Calculated properties

PET-OMAD-S+D3(BJ) (machine-learned potential) predicts that Al2GaNP2 (P3m1) (pressure: 3 GPa) (remark: without LO-TO splitting) has a highest zone-center phonon of 703 cm-1.

DFT (PBEsol) gives CO2 (C2/c) a mean distance from the C site to its 4 nearest neighbours of 1.388 Å.

DFT (PBEsol) predicts that WC-type NbN (P-6m2) has a density of states within about 0.2 eV of the Fermi level of 0.118 states/eV per atom, a shear modulus (Hill average) of 228.6 GPa, a Young's modulus (Hill average) of 560.5 GPa, an elastic constant C11 of 608.0 GPa, an elastic constant C12 of 223.5 GPa and an elastic constant C13 of 149.5 GPa. In the lab, NbN (phase not stated) shows a shear modulus of 156 GPa (isotropic average) and a Young's modulus of 493 GPa.

DFT (PBE) gives CaY (Pm-3m) (ε = -3% along [110], all other strain components zero) (remark: without LO-TO splitting) a highest zone-center phonon of 185 cm-1.

PBE+U predicts that MnPtF4 (I4/mcm) has a largest spin moment on one atom of 4.700 μB.

DFT (r2SCAN) gives WSiC2 (R3m) a density of states within about 0.2 eV of the Fermi level of 0.381 states/eV per atom and a mean Fermi velocity of 3.460 10⁵ m/s.

PBE+D3(BJ) gives ordered Cs0.5Rb0.5PbCl3 (P4/mmm) a calculated smallest direct gap of 1.972 eV.

DFT (PBEsol) gives AuCuSnBi (P3m1) a volume of 21.7 Å³/atom.

DFT (r2SCAN) gives KBiF4 (Cmmm) a formation energy of -2.66 eV/atom.

DFT (PBE) predicts that B2 ScRu (pressure: 16 GPa) has a volume of 15.1 Å³/atom. Measurements on ScRu (Pm-3m) at ambient pressure find a volume of 16.43 Å³/atom (diffraction).

PET-OMAD-S (machine-learned potential) predicts that AlCu (P4/mmm) (+2% biaxial (110) strain at constant perpendicular cell length) (remark: doubtful: it relaxed to a cell whose proportions differ from the given one's by over 8%) has a lowest optical phonon at the zone centre (negative if imaginary) of 191.8 cm⁻¹.

DFT (PBE) gives FeB-type MnB (Pnma) a density of states within about 0.2 eV of the Fermi level of 0.513 states/eV per atom, a spin polarisation near the Fermi level of 28.82 % and a largest spin moment on one atom of 1.788 μB.

HSE06@PBE gives BaTeF6 (Fdd2) (+2% strain applied along the [010] axis) a calculated smallest direct gap of 7.185 eV.

DFT-LDA gives α-WC (-3% (0001) biaxial strain) a volume of 9.7 Å³/atom. In experiments on unstrained WC (P-6m2), the volume is 10.38 Å³/atom (diffraction).

LAK gives GeSiCSn (Pmm2) a density of states within about 0.2 eV of the Fermi level of 0.260 states/eV per atom and a mean Fermi velocity of 8.569 10⁵ m/s.

DFT (PBE) gives NdNiGa (Pnma) a lattice constant a of 7.261 Å, a lattice constant b of 4.520 Å and a lattice constant c of 7.048 Å.

WC predicts that Y2ScGaN4 (P4mm) has a hole mass (harmonic mean over directions) of 0.354 m_e.

revPBE predicts that cassiterite (SnO2) (-1.5% strain applied along the [001] axis) has a volume of 13.2 Å³/atom. Experiment gives unstrained SnO2 (P42/mnm) a volume of 11.91 Å³/atom (diffraction).

MACE-MPA-0 (machine-learned potential) gives Co2Pt5IrSi8 (Cm) a formation energy of -0.66 eV/atom.

MACE-MPA-0+D3(BJ) (machine-learned potential) gives Hf2ZrSnSe8 (I-42m) a volume of 23.5 Å³/atom.

PBE+D3(BJ) predicts that ordered AlP0.25As0.5Sb0.25 (Pm) (remark: doubtful) has an electron effective mass of 0.24 m_e.

MACE-MPA-0 (machine-learned potential) gives Ta2NbMoC4 (C2/m) a bulk modulus of 355 GPa.

DFT (PBE) predicts that MgLa2Ni2 (P4/mbm) (-1% (001) biaxial strain) (remark: doubtful) has a density of states within about 0.2 eV of the Fermi level of 0.722 states/eV per atom.

MACE-MPA-0 (machine-learned potential) predicts that CsRbGeI6 (F-43m) has a volume of 44.1 Å³/atom.

PET-OMAD-S (machine-learned potential) predicts that 2H-Si0.5Ge0.5 has a lowest optical phonon at the zone centre (negative if imaginary) of 68.80 cm⁻¹.

DFT (r2SCAN) predicts that BaMnO3 (R3m) (+3% (0001) biaxial strain) has a lattice constant a of 5.836 Å, a lattice constant c of 20.67 Å, a density of 5.890 g/cm³, a mean distance to the nearest neighbour of 2.112 Å, a shortest distance from Ba to its first shell of neighbours of 2.908 Å and a longest distance from Ba to its first shell of neighbours of 2.985 Å. Experiment gives unstrained BaMnO3 (β, hexagonal, P63/mmc) a density of 6.07 g/cm³ (pycnometry).

MACE-MPA-0 (machine-learned potential) gives ordered MnSe0.75Te0.25 (Pmm2) (ε = -3.6% along [100], all other strain components zero) an energy relative to the unstrained cell of 6.783 meV/atom and a uniaxial stress, positive in tension of -2.880 GPa.

r2SCAN+rVV10 predicts that Ni5Se8 (C2/m) (remark: doubtful: it includes the strain energy of another functional's geometry) has a formation energy of -0.33 eV/atom.

DFT-LDA predicts that ordered SrZr0.5Ti0.5O3 (Amm2) (remark: doubtful: it includes the strain energy of another functional's geometry) has a formation energy of -3.72 eV/atom.

rev-vdW-DF2 gives PbZnSe2 (R3m) (at the lattice parameters of PbCdSe2) a hole mass (harmonic mean over directions) of 0.872 m_e.

GW (G0W0@PBE) gives rocksalt ZnO (Fm-3m) a calculated smallest direct gap of 3.164 eV. Experimentally, ZnO (P63mc) has a band gap of 3.2 eV (300 K).

DFT-LDA gives ordered W0.5Mo0.5STe (P-6m2) (ε = +1% along [0001], all other strain components zero) an energy relative to the unstrained cell of 0.262 meV/atom and a uniaxial stress, positive in tension of 0.517 GPa.